Benchmark for AlSiP3 (Pnma)

Volume: calculated: MACE-MPA-0 (machine-learned potential) 18.17 Å³/atom; HSE06 17.63 Å³/atom; r2SCANh 17.7 Å³/atom; SOGGA 17.25 Å³/atom; r2SCAN+rVV10 17.66 Å³/atom; PBEsol 17.48 Å³/atom; r2SCAN 17.79 Å³/atom; PET-OMAD-S (machine-learned potential) 17.48 Å³/atom; PBE 17.97 Å³/atom | expt.: 17.61 Å³/atom (diffraction)